DFT results

Crystal; Symmetry; Case; Theory; Remark; Result; observed
Bi3SbTe6; Cm; -; HSE06; -; "calculated largest energy gap near the Fermi level 0.461 eV; calculated energy gap between occupied and unoccupied states 0.461 eV"; -
monoclinic W3S5Se; Cm, no. 8; nanosheet, 2 monolayers; LDA; doubtful; ionisation energy 5.19 eV; -
2H-SnS2; P-3m1, no. 164; nanosheet, 4 monolayers; r²SCAN+rVV10; -; average electron effective mass 0.39 m_0; -
monoclinic Hf2Zr4C3N3; C2/m, no. 12; -; LDA; -; mean atomic volume 11.9 Å3/atom; -
TiHf2NbO8; C2/m; -; r2SCAN; -; density of states within about 0.4 eV of the Fermi energy 0.335 states/eV per atom; -
cotunnite HfO2; -; (001) facet, film thickness 13.0 Å; PBE; -; ionisation energy 7.69 eV; -
B20 NiSi; -; (001) facet, film thickness 8.9 Å; PBE; doubtful: it includes the strain energy of another functional's geometry; specific surface energy 0.77 J/m2; -
triclinic Ca3CdC4O12; P-1, no. 2; -; PBE; doubtful; hole effective mass (harmonic mean over directions) 5.005 m_0; -
orthorhombic In4Se3S; Pmn21, no. 31; nanosheet, 2 monolayers; HSE06@PBE; -; calculated bandgap energy 1.76 eV; -
ZrPtSi2; Pmn21; -; MACE-MPA-0 (machine-learned potential); -; minimum optical phonon frequency ω_min at the Γ point (imaginary modes negative) 50.58 cm^-1; -
monoclinic Hf5C2N3; C2/m, no. 12; oxygen dopant on a carbon site, substituted fraction x = 1/6; PBE; doubtful: it includes the strain energy of another functional's geometry; substitution energy -3.06 eV; -
monoclinic VSnS3Se; Cm, no. 8; -; LDA; -; net spin moment 0.10 Bohr magnetons per atom; -
trigonal PtBi2; P31m, no. 157; -; PBE; -; "cell parameter a 6.672 Å; cell parameter along the c axis 6.327 Å; density ρ 12.52 g cm⁻³; mean distance to the closest neighbouring atom 2.817 Å; separation of the closest pair of atoms 2.772 Å"; "a = 6.571, c = 6.171 Å (trigonal layered, noncentrosymmetric P31m, single crystal, single-crystal X-ray diffraction); PtBi2 (pyrite, Pa-3): density = 13.526 g/cm³ (298 K)"
monoclinic SnSSe; Cm, no. 8; nanosheet, 2 monolayers; PBE+D3(BJ); doubtful; ionisation energy 6.11 eV; -
monoclinic MgZn2O3; Cm, no. 8; -; rSCAN; doubtful: it includes the strain energy of another functional's geometry; formation energy per atom -2.04 eV/atom; -
L12 Ag3Au; Pm-3m, no. 221; neutral boron interstitial, 32-atom simulation cell, Au-rich chemical potentials; PBE; doubtful; formation energy E_f 1.88 eV; -
cubic Mg2Ge; -; (111) facet, film thickness 7.3 Å; HSE06+D3(BJ); -; calculated bandgap energy 1.16 eV; bulk Mg2Ge (Fm-3m): band gap = 0.53 eV (300 K, indirect)
MoS2; -; sheet; LDA; -; ionisation energy 6.18 eV; -
trigonal TiPI; P3m1, no. 156; -; MACE-MPA-0 (machine-learned potential); doubtful: it includes the strain energy of another functional's geometry; formation energy per atom -0.59 eV/atom; -
triclinic Zn3Hg3S4Se2; P1, no. 1; -; r²SCAN+D3(BJ)-ATM; -; formation energy per atom -0.59 eV/atom; -
rhombohedral ScAlN2; R3m, no. 160; (11-20) facet, film thickness 11.5 Å; rSCAN; doubtful: it includes the strain energy of another functional's geometry; specific surface energy 1.49 J/m2; -
triclinic Li9Al4; P-1, no. 2; (110) facet, film thickness 8.7 Å; PBE; -; specific surface energy 0.91 J/m2; -
orthorhombic MnCoSi; Pnma, no. 62; -; MACE-MPA-0 (machine-learned potential); -; mean atomic volume 12.0 Å3/atom; volume = 12.27 Å³/atom (diffraction)
L12 MgAg3; Pm-3m, no. 221; -; PET-OMAD-S (machine-learned potential); -; formation energy per atom -0.16 eV/atom; -
tetragonal Sc2GaN3; I4/mmm, no. 139; -; revTPSS; -; hole effective mass (harmonic mean over directions) 0.337 m_0; -
MgV2O6; C2/m; (110) surface, 6.5 Å film; LDA+U; -; calculated bandgap energy 2.73 eV; -
cristobalite-like GeSe2; I-42d, no. 122; (110) facet, film thickness 6.1 Å; PBE; -; CBM depth below vacuum 3.89 eV; -
PdTaNbS6; Cm; -; PBE+D3(BJ); -; "cell parameter a 11.56 Å; lattice constant b 3.240 Å; cell parameter along the c axis 9.820 Å"; -
monoclinic Al4SiO8; C2/m, no. 12; neutral oxygen vacancy (next to 3 Al), 26-atom supercell, elemental reference states; PBE+D3(BJ); doubtful: it includes the strain energy of another functional's geometry; formation energy E_f 6.18 eV; -
aurostibite (AuSb2); -; (001) facet, film thickness 13.3 Å; r²SCAN+rVV10; doubtful: it includes the strain energy of another functional's geometry; specific surface energy 0.58 J/m2; -
trigonal Ti3VSi2C2; P3m1, no. 156; neutral titanium vacancy (site 2 of 3), 32-atom supercell, elemental reference states; SevenNet-l3i5 (machine-learned potential); -; formation energy E_f 4.33 eV; -
Mo4SeS3Te4; -; nanosheet; PBEsol; doubtful; CBM depth below vacuum 4.59 eV; -